| Crystal | Symmetry | Case | lab value | Theory | Atomic volume [Å3/atom] |
|---|---|---|---|---|---|
| PtPb$_3$Se$_3$Te | P4/mmm, No. 123 | - | - | RPBE | 29.6 |
| Ga$_3$Al$_3$N$_4$As$_2$ | Pmm2, No. 25 | - | - | PBEsol | 14.1 |
| indium gallium antimonide (In$_4$GaSb$_5$) | Imm2, No. 44 | +1.2% uniaxial strain parallel to [001] | - | PBE | 35.3 |
| hafnium niobium nitride (HfNb$_2$N$_3$) | P-3m1, No. 164 | 5 GPa | - | PBEsol | 10.6 |
| indium aluminum nitride (In$_2$AlN$_3$) | P-3m1, No. 164 | - | - | PET-OMat-S (machine-learned potential) | 11.5 |
| GeHfO$_4$ | P6$_3$mc, No. 186 | - | GeHfO4 (I41/a): volume 10.34 Å³/atom (diffraction) | r2SCAN | 25.2 |
| LaZrNO$_2$ | Pmma, No. 51 | - | - | MACE-MPA-0+D3(BJ) (machine-learned potential) | 14.4 |
| SnSi2 | P3m1 | - | - | MACE-MPA-0 (machine-learned potential) | 25.1 |
| indium aluminum antimonide (In$_3$AlSb$_4$) | Amm2, No. 38 | - | - | PET-MAD-S 1.6 (machine-learned potential) | 33.5 |
| L12 PtAu$_3$ | Pm-3m, No. 221 | +1% uniaxial strain parallel to [111] | - | PBEsol | 16.7 |
| ScIn2GaN4 | P3m1 | at 7.5 GPa | - | PET-OMAD-S+D3(BJ) (machine-learned potential) | 13.2 |
| cadmium mercury zinc sulfide (CdHgZn$_2$S$_4$) | P3m1, No. 156 | (0001) biaxial strain, ε = +2% | - | r2SCAN | 23.1 |